Sr2FeTaO6 in P21/c, (11-1) surface / r2SCAN meta-GGA / specific surface energy: 1.28 J m⁻²
Ca2Au2Bi in P4/mbm / r2SCAN+rVV10 / ΔH_f: -0.80 eV per atom
cubic PbTiO3 / r2SCAN+rVV10 / ΔH_f: -2.59 eV per atom; vs measured: PbTiO3 (tetragonal, P4mm): formation enthalpy = -1145.2 kJ/mol (298 K)
Ba2CaAs2 in Cmcm / r2SCAN+rVV10 / K_0: 35 GPa
Ca24Co5CrO36 in P-3 / r2SCAN+U (remark: the magnetic order is undecided) / maximum atomic magnetic moment μ_max: 1.66 μ_B / magnetic polarization J: 0.04 T / energy by which FM order is favored over the best competing order: 0.0 meV per magnetic atom
Sc2Se3 in Fddd / r2SCAN meta-GGA / ε_elec from r2SCAN: 8.36
LaSiBr in P-3m1 / r2SCAN+D4 / atomic volume: 27.9 Å³/atom
Pb4(CO3)Br6·H2O (001) in P21/m / HSE06, as a correction to r2SCAN+rVV10 / HSE06 ionization potential: 7.32 eV
CeGeO4 in I41/amd / HSE06 hybrid DFT / ΔH_f: -2.57 eV per atom
CaFeO2 (102) in P-421m / r2SCAN+U+rVV10 / specific surface energy: 1.25 J m⁻²
TiGeSi in C2/c / r2SCAN meta-GGA / K_0: 135 GPa
AlSe in P63/mmc / HSE06+D3 / calculated minimum direct band gap: 3.05 eV / bandgap calculated with spin–orbit coupling (SOC): 1.60 eV / mass per unit volume: 3.69 g/cm³ / decomposition energy (negative if stable): 40 meV atom⁻¹
Nb2Mo2AlC3 in P63/mmc / DFT-LDA / magnetic moment per atom: 0.00 μB per atom
Mg6GeO8 in Fm-3m / the study of doping limits (r2SCAN, against HSE06's band edges) / depth of the n-type pinning level below the bottom of the conduction band: 1.33 eV / p-type doping limit above the VBM: 2.12 eV
RaCaO2 in Pnma / r2SCAN meta-GGA / K_0: 77 GPa
Ba8Pt8MoTe7O48 in P312, (10-10) surface / r2SCAN meta-GGA (remark: may be polar) / specific surface energy: 1.24 J m⁻²
BiInS3 in P21/m, (20-1) surface / r2SCAN+rVV10 / specific surface energy: 0.45 J m⁻²
LiPd6Pb in P63/mmc / r2SCAN meta-GGA / magnetic moment per atom: 0.00 μB per atom
LaTa2O6 (40-3) in C2/m / r2SCAN meta-GGA / WF: 2.70 eV
MnGaAl in P4/nmm / r2SCAN meta-GGA / √⟨v_F²⟩: 6.57 10⁵ m/s / ω_p,a: 5.87 eV / plasma frequency ω_p along b: 5.87 eV / intraband plasma frequency for c-axis polarisation: 2.32 eV
MnCrF5 in C2/c / r2SCAN+U / ΔH_f: -2.99 eV per atom
Hf14ZrMoO32 in P1 / r2SCAN meta-GGA / K_0: 211 GPa
MgZr2O5 in Cmcm / HSE06 hybrid DFT / calculated band gap E_g: 6.10 eV
bixbyite V2O3 / HSE06 hybrid DFT / calculated minimum direct band gap: 2.22 eV / mass per unit volume: 4.83 g/cm³ / decomposition energy (negative if stable): -74 meV atom⁻¹; vs measured: V2O3 (C2/c): band gap = 0.6 eV (at an unstated temperature); V2O3 (corundum, R-3c): density = 4.87 g/cm³ (given as specific gravity)
Ba3Bi2O8 in R-3m / HSE06 hybrid DFT / calculated minimum direct band gap: 2.93 eV / bandgap calculated with spin–orbit coupling (SOC): 2.94 eV
Mg2AgIn in P4/mmm / r2SCAN meta-GGA / atomic volume: 20.2 Å³/atom
Mg2ZnTe3 (33-1) in Cc / r2SCAN meta-GGA / specific surface energy: 0.36 J m⁻²
ScTiO in P3m1 / r2SCAN meta-GGA / maximum atomic magnetic moment μ_max: 0.15 μ_B / magnetic polarization J: 0.13 T / Fermi-level spin polarization magnitude: 31 % / energy by which FM order is favored over the best competing order: 7 meV per magnetic atom
YIrCu (013) in Imma / r2SCAN+rVV10 / WF: 3.75 eV
CoGa15Bi8P8 in C2 / r2SCAN+rVV10 / magnetic moment per atom: 0.06 μB per atom
KZn4As2P in P4/mmm / r2SCAN+rVV10 / magnetic moment per atom: 0.00 μB per atom
Ac3CoO6 in Cmc21 / r2SCAN meta-GGA / K_0: 104 GPa